TiHfCu2Ge4 [P4mm] by PBEsol => second-order elastic constant C33 197.9 GPa, second-order elastic constant C44 94.52 GPa, VRH Poisson's ratio 0.247, longitudinal sound velocity vl (polycrystalline) 5.217 km/s, polycrystalline shear wave velocity 3.023 km/s, ΘD (elastic) 403.4 K
zinc-blende cadmium(II) telluride [F-43m, #216], +2% (111) biaxial strain, out-of-plane dimension fixed by vdW-DF2 (remark: doubtful: the gap is so narrow that the bands may be crossed or inverted) => calculated electronic band gap 0.03 eV [experimental value: unstrained CdTe (β, F-43m): band gap 1.44 eV (300 K)]
ruthenium monosilicide [F-43m, #216] by r²SCAN-L => ΔEf 0.25 eV atom⁻¹ [experimental value: RuSi (phase not stated): formation enthalpy -67 kJ/mol, or -0.347 eV/atom (298 K)]
D022 niobium trialuminide by r2SCAN => lattice parameter a 3.834 Å, lattice parameter c 8.578 Å, ρ 4.579 g/cm^3, mean NN distance 2.711 Å, shortest Nb–neighbor distance in the first coordination shell 2.711 Å, maximum first-shell Nb–neighbour separation r_max 2.876 Å [experimental value: a = 3.842, c = 8.604 Å (D0_22, polycrystal, about 0.6 at.% Ni dissolved, X-ray diffraction); NbAl3 (DO22, I4/mmm): density 4.5 g/cm³ (approximate)]
Cs1 La1 Se2 [R-3m, #166] by HSE03 => calculated minimum vertical band gap 3.080 eV
wurtzite indium(III) arsenide [P63mc, #186], -3% biaxial strain parallel to (0001) by LDA => cell volume per atom 26.1 Å^3/atom [experimental value: unstrained InAs (F-43m): volume 27.79 Å³/atom (diffraction)]
Pd2Ga3 [P-3m1] by MACE-MPA-0 (machine-learned potential) => ΔEf -0.54 eV atom⁻¹
Al1 B1 N1 P1 [P3m1, #156], +1.5% biaxial strain parallel to (0001) by r2SCAN => calculated minimum vertical band gap 1.650 eV
Ca1 Li1 Sn1 [I4/mmm, #139] by r2SCAN => calculated electronic band gap 0.00 eV
Au1 Cs3 F6 [P-1, #2], under an applied pressure of 4 GPa by PBEsol (remark: without LO-TO splitting) => highest-frequency Γ mode without LO–TO splitting 600 cm⁻¹
SrVO2 [C2/m] by HSE06 => electron band mass 0.70 mₑ
Ba1 Mg4 Sr3 [Im-3m, #229] by HSE06 => calculated electronic band gap 0.00 eV
cubic thallium(I) hexafluorosilicate [Fm-3m, #225] by WC => cell volume per atom 15.8 Å^3/atom
Al1 Hf1 Ir1 Mg1 [F-43m, #216] by GW (G₀W₀@HSE06) => calculated electronic band gap 1.55 eV
Cu1 P1 S1 Si1 [R3m, #160] by PBEsol => second-order elastic constant C44 43.59 GPa, VRH Poisson's ratio 0.298, longitudinal sound velocity vl (polycrystalline) 6.635 km/s, polycrystalline shear wave velocity 3.561 km/s, ΘD (elastic) 456.8 K
Ag3 Bi1 S4 [I-42m, #121] by HSE06 (remark: doubtful) => calculated electronic band gap 0.24 eV